Computed values

At the vdW-DF-C09 level, HgO (P3221) (-1.5% biaxial strain in the (10-10) plane) shows an atomic volume of 14.7 Å³ per atom. Experimentally, unstrained HgO (Imm2) has a volume of 16.13 Å³/atom (diffraction). According to HISS, ReFeRhGe (F-43m, cubic) (remark: doubtful) has an atomic volume of 13.6 Å³ per atom. At the DFT (PBEsol) level, TaTiSi3C5 (Cm, monoclinic) (under uniaxial strain of +1% in the [001] direction) shows an atomic volume of 11.6 Å³ per atom. At the HSE06 hybrid DFT level, LiSc2BiO6 (R3) (R3 order with 25% unlike pairs) shows an atomic volume of 11.8 Å³ per atom. At the HSE06+D3(BJ) level, laitakarite (Bi4Se3) (R-3m) shows an atomic volume of 28.7 Å³ per atom. As measured, Bi4Se3 (R-3m) has a volume of 30.08 Å³/atom (diffraction). According to DFT (PBEsol), LaMnSbO6 (P312, trigonal) (+2% (0001) biaxial strain) has an atomic volume of 13.3 Å³ per atom. According to SevenNet-0+D3(BJ) (machine-learned potential), Cd5OTe4 (I-4m2) (-2.4% uniaxial strain along [001]) (remark: doubtful: it relaxed to a cell whose proportions differ from the given one's by over 8%) has an atomic volume of 30.0 Å³ per atom. According to PET-OMAD-S (machine-learned potential), ZrNiGe (Pnma, orthorhombic) (under uniaxial strain of +1% in the [100] direction) has an atomic volume of 15.3 Å³ per atom. At the DFT (PBEsol) level, MgAgInSe2S (P1, triclinic) (P1 ordering, 50% unlike pairs) shows an atomic volume of 25.7 Å³ per atom. According to PET-OMat-S (machine-learned potential), NiMo8 (I4/mmm, tetragonal) has an atomic volume of 15.3 Å³ per atom. According to r²SCAN-L, tellurium (P3121, trigonal) (under uniaxial strain of +2.4% in the [0001] direction) has an atomic volume of 36.4 Å³ per atom. In experiments on unstrained Te (P3121), the volume is 33.94 Å³/atom (diffraction). At the vdW-DF2 level, SnV2S5Te (P3m1, trigonal) (+1.5% (0001) biaxial strain) shows an atomic volume of 23.4 Å³ per atom. According to SevenNet-0 (machine-learned potential), V5W2Cr (I4/mmm, tetragonal) (at 12 GPa) has an atomic volume of 13.1 Å³ per atom. According to MACE-MPA-0 (machine-learned potential), Nb7C2N5 (Immm, orthorhombic) (Immm ordering, 48% unlike pairs) has an atomic volume of 11.2 Å³ per atom. According to r²SCAN+D3(BJ), C2H6Cl5SeTa (Cmc21) (at 1 GPa) has an atomic volume of 16.0 Å³ per atom. At the r2SCAN meta-GGA level, In2Pt (I4/mcm, tetragonal) shows an atomic volume of 20.5 Å³ per atom. Experimentally, In2Pt (Fm-3m) has a volume of 21.48 Å³/atom (diffraction).